First-principles data

Formula  Symmetry  Case  Method  Remark  Result  experiment
1T-silicon ditelluride  -  Nb substituting for Si, 1 of 18 replaced  optB88-vdW  -  substitution energy -1.3 eV  -
La8AgCu2  C2/m  (110) surface plane, slab thickness = 5.0 Å  N12  -  density of states within about 0.2 eV of the Fermi level 2.301 states/eV per atom  -
Ru3NiAl4  Pmmm  Co substituting for Ni, 25% Co  PBEsol  -  density of states within about 0.4 eV of the Fermi level 0.631 states/eV per atom  -
Au7Ag2In2  C2/m  -  r2SCAN  -  density of states within about 0.4 eV of the Fermi level 0.278 states/eV per atom  -
LaFe2Si  R3m  -  r2SCAN  -  density of states within about 0.4 eV of the Fermi level 0.721 states/eV per atom; spin polarisation near the Fermi level -30.70 %; largest spin moment on one atom 2.527 μB  -
CuZnOS  P3m1  -  MACE-MPA-0 (machine-learned potential)  -  shear modulus (Hill average) 23.78 GPa; Young's modulus (Hill average) 64.26 GPa; elastic constant C11 103.0 GPa; elastic constant C12 57.70 GPa; elastic constant C13 50.75 GPa; elastic constant C33 124.3 GPa  -
elpasolite K2NaCrF6  -  (110) surface plane, slab thickness = 8.8 Å  HISS  -  ionization potential 8.2 eV  -
SrRuSi3  I4mm  -  HSE06  doubtful: it includes the strain energy of another functional's geometry  formation energy -0.5 eV/atom  -
K2CuIrH6  P-3m1  (11-20) surface plane, slab thickness = 11.3 Å  LDA  -  electron affinity 2.3 eV  -
ScIn2Al2N5  Imm2  Pb substituting for Al, 1 of 10 replaced  PET-OMat-S (machine-learned potential)  -  substitution energy 4.6 eV  -
Mo3Re2S10  Cm  neutral Mo vacancy defect (site 2 of 3), 30 atoms per supercell  HSEsol+SOC  doubtful: the average over energy may be far from the value at the Fermi level itself, and can even change the other way  density of states within about 0.4 eV of the Fermi level 0.130 states/eV per atom  -
Au8Ga2Sb  C2/m  -  PBEsol  -  volume 18 Å³/atom  -
InAuCuBi  P3m1  neutral Cu vacancy defect, pure-element reservoirs, 36-atom supercell  r2SCAN+SOC  doubtful: it includes the strain energy of another functional's geometry  formation energy 0.0 eV  -
CoVS3  P21/m  (100) surface plane, slab thickness = 11.6 Å  GAM  doubtful: so small a gap may close between the k-points  calculated band gap 0.0 eV  -
calcium tungstate  P2/c  -  PBEsol  -  volume 13 Å³/atom  CaWO4 (I41/a): volume 13.03 Å³/atom (diffraction)
LaY3Ag2  P4/mmm  -  PBEsol  -  bulk modulus 50 GPa  -